Calculated properties

When ReMnPb$_2$O$_6$ [P2/c] is calculated with r2SCAN+U, the magnetic moment is 0.00 μB/atom. We ran evGW0 on BaBe$_2$B$_2$O$_6$ [Fddd] and found that its calculated electronic band gap is 9.07 eV. We ran r2SCAN on UPtAs [P63/mmc] and found that its formation energy with respect to competing phases is -12 meV atom⁻¹ and its total density of states (TDOS) at E$_F$ is 0.86 per eV per atom. We ran r2SCAN on Ga$_3$Ca$_4$ [P4/nmm] and found that its V/N is 27.8 Å³ per atom. When SrRh [Cmcm] is calculated with PBE, the ρ is 5.63 g/cc, the formation energy with respect to competing phases is 9 meV atom⁻¹, the cohesive energy of the solid is 3.88 eV per atom and the total density of states (TDOS) at E$_F$ is 0.76 per eV per atom. When Cu2PdCl4 [P4/mcc] is calculated with r2SCAN+rVV10, the magnetic moment is 0.00 μB/atom. We ran r2SCAN on In$_2$Cu$_3$Co [P6$_3$/mmc] and found that its modulus of rigidity (G) is 35 GPa and its Young's modulus E is 95 GPa. We ran r2SCAN+U on ferric arsenate (FeAsO$_4$) [Cc] and found that its magnetic moment is 0.00 μB/atom. We ran r2SCAN+rVV10 on Ca$_2$SeI$_2$ [R$\bar{3}$m] and found that its V/N is 33.8 Å³ per atom. When AlCu$_4$V [F$\bar{4}$3m] is calculated with r2SCAN, the V/N is 12.9 Å³ per atom. When FeNiSr$_2$O$_6$ [I4/mmm] is calculated with r2SCAN, the ρ is 5.82 g/cc, the formation energy with respect to competing phases is 68 meV atom⁻¹, the cohesive energy of the solid is 5.04 eV per atom and the total density of states (TDOS) at E$_F$ is 0.33 per eV per atom. When Pa$_3$P$_4$ [I$\bar{4}$3d] is calculated with r2SCAN, the modulus of rigidity (G) is 65.2 GPa and the Young's modulus E is 168 GPa. We ran TASK on spinel zinc indium sulfide and found that its calculated electronic band gap is 2.76 eV. In experiments on ZnIn2S4 (Fd-3m), the band gap is 2.4 eV (spinel, 80 K, photoluminescence and resonant Raman). When YRb$_3$F$_6$ [P2$_1$/c] is calculated with r2SCAN, the formation energy from the elements is -3.56 eV per atom. When Cd2SnBi3 [C2/m] is calculated with r2SCAN, the calculated electronic band gap is 0.00 eV. We ran r2SCAN on Cd$_2$YCsTe$_4$ [P3m1] and found that its V/N is 37.7 Å³ per atom. We ran r2SCAN+U+rVV10 on KFeO2 [P212121] and found that its magnetic moment is 0.00 μB/atom. We ran r2SCAN on CrSrSb [P4/nmm] and found that its maximum local moment m$_{max}$ is 3.95 μB, its saturation magnetic polarisation J$_s$ is 0.00 T and its FM stabilisation energy against the most favourable competing order is -328 meV per magnetic atom. When kotulskite (palladium monotelluride) [P6$_3$/mmc] (compare: mixture) is calculated with LDA, the LDA equilibrium volume is 20.53 Å³ per atom and the energy of formation ΔE$_f$ (DFT-LDA) is -0.379 eV per atom. Experiment gives it a volume of 21.17 Å³/atom (diffraction) and a formation enthalpy of -39 kJ/mol, or -0.2 eV/atom (298 K). When tin disulfide (SnS$_2$) [P4$_2$/mnm] is calculated with r2SCAN, the ρ is 4.30 g/cc, the cohesive energy of the solid is 3.37 eV per atom and the total density of states (TDOS) at E$_F$ is 0.052 per eV per atom. Experiment gives SnS2 (P-3m1) a cohesive energy of 3.49 eV per atom (heats of formation). Experiment gives SnS2 (α) a density of 4.5 g/cm³. When SrBeO2 [I-42d] is calculated with PBE, the formation energy from the elements is -2.55 eV per atom. When Pd$_2$RbAs$_2$ [I4/mmm] is calculated with r2SCAN, the ρ is 6.15 g/cc, the cohesive energy of the solid is 3.42 eV per atom and the total density of states (TDOS) at E$_F$ is 0.48 per eV per atom. We ran r2SCAN+rVV10 on ThOTe [P4/nmm] and found that its ρ is 9.58 g/cc, its formation energy with respect to competing phases is -97 meV atom⁻¹ and its cohesive energy of the solid is 6.84 eV per atom. In the lab, ThOTe (P4/nmm) shows a density of 9.72 g/cm³ (PbFCl type, X-ray density, X-ray diffraction). When CuCo$_2$ [P$\bar{3}$m1] is calculated with r2SCAN (remark: the magnetic order is undecided), the maximum local moment m$_{max}$ is 1.94 μB, the saturation magnetic polarisation J$_s$ is 0.00 T, the absolute value of the spin polarization at E$_F$ is 0.0 % and the FM stabilisation energy against the most favourable competing order is -2 meV per magnetic atom. When Li$_6$SbAs [P$\bar{6}$m2] is calculated with HSE06, the calculated direct band gap is 2.22 eV, the ρ is 2.80 g/cc and the formation energy with respect to competing phases is 16 meV atom⁻¹. When Y3IrPd2Tl3 [P-6] is calculated with r2SCAN, the V/N is 22.1 Å³ per atom. We ran r2SCAN on potassium scandium molybdate (KScMo$_2$O$_8$) [P$\bar{3}$m1] and found that its V/N is 17.4 Å³ per atom. We ran r2SCAN on Cu$_2$NaK$_3$As$_2$ [Pmm2] and found that its V/N is 26.2 Å³ per atom. We ran r2SCAN+U+rVV10 on TiMnLiBr$_6$ [P312] (remark: the magnetic order is undecided) and found that its maximum local moment m$_{max}$ is 4.55 μB, its saturation magnetic polarisation J$_s$ is 0.00 T and its FM stabilisation energy against the most favourable competing order is 0.0 meV per magnetic atom. We ran r2SCAN on chalcopyrite SnBeAs$_2$ [I$\bar{4}$2d] and found that its V/N is 22.2 Å³ per atom. When triiron phosphide (Fe$_3$P) [I$\bar{4}$] is calculated with r2SCAN, the magnetic moment is 1.74 μB/atom. Experiment gives it a saturation moment per atom of 1.38 μB. When RbAuF2 [Pa-3] is calculated with r2SCAN, the magnetic moment is 0.00 μB/atom.